DFT results

Within r²SCAN+rVV10, BaSnTe3 (C2/m) is found to have a volume of 39 Å^3/atom.
NpGe2F8 (C2/m) was studied in r²SCAN+rVV10, where its volume equals 14 Å^3/atom.
Sr2Mg3Ag (R-3m) was studied in DFT-r2SCAN, where its volume equals 29 Å^3/atom.
Ba4ZnO (Cmcm) was studied in DFT-r2SCAN, where its volume equals 45 Å^3/atom.
Within DFT-r2SCAN, Rh2AuZn3 (Cmmm) is found to have a volume of 14 Å^3/atom.
Within DFT-r2SCAN, FeBe4Al (F-43m) is found to have a volume of 9 Å^3/atom.
Sr4AgAu (P4/mmm) was studied in DFT-r2SCAN, where its volume equals 38 Å^3/atom.
CsSrTmBr6 (P312) was studied in r²SCAN+rVV10, where its volume equals 41 Å^3/atom.
CsZn2(BO3)F2 (R32) was studied in DFT-r2SCAN, where its volume equals 18 Å^3/atom.
Hf5Ru4Cu (P4/mmm) was studied in DFT-r2SCAN, where its volume equals 17 Å^3/atom.
Within DFT-r2SCAN, Hf2Zr6Fe (P-62m) is found to have a volume of 22 Å^3/atom.
Within DFT-r2SCAN, La2Fe5Si4 (Fmmm) is found to have a volume of 17 Å^3/atom.
Within DFT-r2SCAN, LaMg2Pt2 (I4/mmm) is found to have a volume of 21 Å^3/atom.
RbK3Pd2P2 (Pm) was studied in r²SCAN+rVV10, where its volume equals 26 Å^3/atom.
Within DFT-r2SCAN, Ni6CuZn3 (P21/m) is found to have a volume of 11 Å^3/atom.
Within r²SCAN+rVV10, C4H14CdCl4N2 (P2_1/c) is found to have a volume of 10 Å^3/atom. In the lab, it shows a volume of 11.84 Å³/atom (293 K, diffraction).